Calculated properties

tetragonal AgIn$_{2}$SbTe$_{2}$ (I$\bar{4}$m2, tetragonal) / HSE06+D3 / average volume per atom: 33 A^3/atom
TlTeS (P21) / r2SCAN+rVV10 / E$_{f}$: -0.2 eV per atom
rhombohedral Sb$_{2}$Te$_{2}$S (R$\bar{3}$m, rhombohedral), element: Sb / r2SCAN+rVV10, harmonic / frequency of the lowest-lying optic mode at the Brillouin-zone centre (r²SCAN, imaginary taken as negative): 42 1/cm / r2SCAN wavenumber of the highest optical mode at Γ excluding the non-analytical term: 208 1/cm / ω$_{min}$ at cell-doubling q-points (r2SCAN, negative if imaginary): 16 1/cm / wavenumber of the largest imaginary mode at the r²SCAN level (written as negative, 0 if absent): 0 1/cm / maximum phonon wavenumber at the r2SCAN level: 235 1/cm / first moment of the normalized r2SCAN phonon density of states: 105 1/cm
hexagonal Ni$_{2}$Sb$_{3}$ (P6$_{3}$/mmc, hexagonal) / r²SCAN / E$_{f}$: -0.2 eV per atom
trigonal Ni$_{5}$Al$_{6}$ (P$\bar{3}$m1, trigonal) / r²SCAN / average volume per atom: 13 A^3/atom
rhombohedral CdAlBiTe (R3m, rhombohedral) / r2SCAN with spin-orbit coupling / E$_{inv}$ (r2SCAN, negative for inverted bands): -0.03 eV
Ba2P2Se6 (P21/c) / r²SCAN / incompressibility: 25 GPa
monoclinic TlNbO$_{4}$ (P2/c, monoclinic) / Boltzmann equation in the hybrid HSE06 / proportion of lattice thermal conductivity due to interband phonon tunnelling at 300 K (Boltzmann transport, HSE06): 8.83 % / HSE06 Boltzmann-transport lattice thermal conductivity anisotropy (highest/lowest direction) at 300 K: 2.17 / smallest eigenvalue of κ$_{lat}$ (HSE06, phonon BTE, T = 300 K): 3.04 W/m·K / average phonon linewidth as a percentage of frequency at 300 K from a BTE calculation at the HSE06 level: 2.54 % / average lattice thermal conductivity at 300 K from the Boltzmann transport equation (HSE06): 4.82 W/m·K / HSE06 mean lattice thermal conductivity κ$_{lat}$ at 300 K including boundary scattering in 20 nm grains: 2.75 W/m·K
tetragonal Bi$_{2}$O$_{2}$BrCl (P4/nmm, tetragonal) / r²SCAN / ion-clamped dielectric constant (r²SCAN): 5.74
triclinic PdTeBr$_{2}$ (P$\bar{1}$, triclinic) / r2SCAN+rVV10 / E$_{f}$: -0.4 eV per atom
trigonal HfS$_{2}$ (P$\bar{3}$m1, trigonal) / HSE06 / calculated E$_{g}$: 2.1 eV; vs experiment: band gap 1.96 eV (n-type)
monoclinic La$_{4}$B$_{2}$N$_{5}$ (C2/m, monoclinic) / r²SCAN / magnetic moment per atom: 0.0 μ_B/atom
tetragonal Y$_{2}$MgGe$_{2}$ (P4/mbm, tetragonal) / r²SCAN / λ$_{ep}$⟨(ħω)²⟩ in r²SCAN, including any correction for spin–orbit coupling: 74 meV² / ω$_{log}$: 18.3 meV
hexagonal Hf$_{2}$S (P6$_{3}$/mmc, hexagonal), (20$\bar{2}$1) face / r²SCAN / γ$_{surf}$: 1.9 J/m²
cubic MoF$_{6}$ / r2SCAN+D4 / magnetic moment per atom: 0.0 μ_B/atom
tetragonal ordered Mg$_{0.5}$Cd$_{0.5}$S (P$\bar{4}$m2, tetragonal) / HSE06 / calculated lowest direct bandgap: 3.15 eV / calculated SOC-corrected band gap: 3.12 eV / theoretical density: 3.47 g/cm^3 / decomposition energy ΔE$_{d}$ (compound minus competing phases): 13 meV atom⁻¹
monoclinic LiZnGaSe$_{3}$ (Cm, monoclinic) / r2SCAN+rVV10 with independent particles and HSE06's gap / polarization-dependent absorption edge shift: 0.33 eV / high-frequency dielectric constant ε$_{∞}$ in the independent-particle approximation: 5.70 / theoretical maximum solar cell efficiency for a film 500 nm thick: 9.7 % / optical absorption coefficient α at 589 nm: 0.00 per μm
tetragonal Ta$_{5}$Se$_{2}$ (I4/mmm, tetragonal) / r2SCAN, for the best-conducting or the mean polarisation (remark: above a zero of ε1 at 1.11 eV that is too damped to count) / lowest plasmon energy for the electric field along the most conductive direction or averaged over directions: 22.19 eV
BaZnS2 (Pnma) / Boltzmann equation in r2SCAN+rVV10 / ratio of coherence conductivity κ$_{c}$ to total lattice thermal conductivity κ$_{L}$ at 300 K (BTE with the r2SCAN functional): 13.15 % / r2SCAN Boltzmann-transport lattice thermal conductivity anisotropy (highest/lowest direction) at 300 K: 1.97 / lattice thermal conductivity along the least conductive direction at 300 K (BTE, r2SCAN): 1.05 W/m·K / average phonon broadening relative to mode frequency at 300 K from the BTE with the r2SCAN functional: 4.22 % / direction-averaged lattice contribution to the thermal conductivity at 300 K from Boltzmann transport theory at the r2SCAN level: 1.41 W/m·K
VFe (Pm-3m) / r²SCAN / theoretical density: 7.01 g/cm^3 / decomposition energy ΔE$_{d}$ (compound minus competing phases): 55 meV atom⁻¹ / E$_{coh}$: 4.72 eV per atom / density of states at the Fermi level: 0.81 per eV per atom
tetragonal BiSc$_{2}$O$_{2}$ (I4/mmm, tetragonal) / r2SCAN+rVV10 / E$_{f}$: -2.8 eV per atom
Fe4RhGe (P4/mmm), j: 1.1, double counting: fixed, bands: r2scan, kelvin: 600 / r2SCAN+DMFT at 600 K with J = 1.1 eV and a fixed double counting, paramagnetic, with an assumed rate for phonons / electrical resistivity ρ of the paramagnetic phase at 600 K from DMFT: 141 μΩ·cm / paramagnetic-state thermoelectric power at 600 K from dynamical mean-field theory: 6 μV K⁻¹
rhombohedral InGeTe (R$\bar{3}$m, rhombohedral) / HSE06 / calculated lowest direct bandgap: 0.19 eV / calculated SOC-corrected band gap: 0.09 eV / theoretical density: 5.29 g/cm^3 / decomposition energy ΔE$_{d}$ (compound minus competing phases): 38 meV atom⁻¹
Sc4ZrN5 (I4/m), (310) surface / r²SCAN / γ$_{surf}$: 1.4 J/m²
ThGeS (I4/mmm) / r2SCAN+rVV10 / ratio of the two largest principal plasma energies (smaller/larger): 1 / solar absorptance α$_{s}$ (flat surface): 52 % / luminous transmittance in daylight (10 nm film): 40 % / localized surface plasmon resonance quality factor −ε$_{1}$/ε$_{2}$ at 633 nm: 0.00 / power reflection coefficient at 633 nm: 40 % / difference in reflectivity between polarization directions at a wavelength of 633 nm: 3 points
Pd8CuSb2 (Immm) / the Boltzmann equation for a metal (on r2SCAN's electron-phonon coupling, with PBEsol's spin-orbit correction) / r2SCAN electron mean free path at 300 K, including any spin-orbit correction: 16.0 nm / phonon contribution to the electrical resistivity at 300 K: 10.60 μΩ·cm / r2SCAN resistivity of a square wire of width 8 nm at 300 K, including any spin-orbit correction: 22.6 μΩ·cm / τ$_{Drude}$ (300 K, r2SCAN, SOC-corrected where applicable): 23.5 fs / ρ$_{max}$/ρ$_{min}$ over directions (r2SCAN, SOC-corrected where applicable): 1.47 / r2SCAN electron-phonon resistivity at 300 K in the lowest-resistivity direction, including any SOC correction: 9.00 μΩ·cm
C49 HfGe$_{2}$ / r²SCAN / E$_{f}$: -0.5 eV per atom
Zr4Co7Si6 (Im-3m) / r²SCAN / magnetic moment per atom: 0.1 μ_B/atom
wurtzite BP (P6$_{3}$mc, hexagonal) / HSE06 / calculated E$_{g}$: 1.7 eV; vs experiment: BP (F-43m): band gap 2.2 eV (powder, optical spectroscopy)
alpha-Cu3V2O8 (P-1) / r2SCANh / average volume per atom: 12 A^3/atom; vs experiment: volume 11.98 Å³/atom (diffraction)
Sr3SiO (Pnma) / HSE06 / calculated E$_{g}$: 0.7 eV; vs experiment: optical gap 0.84 eV (from a Tauc plot for a direct gap, at room temperature, by diffuse reflectance, on a pressed powder)
orthorhombic Hf$_{3}$Ni$_{2}$Si$_{3}$ (Cmcm, orthorhombic) / r2SCAN, for the best-conducting or the mean polarisation (remark: above a zero of ε1 at 0.92 eV that is too damped to count) / lowest plasmon energy for the electric field along the most conductive direction or averaged over directions: 19.64 eV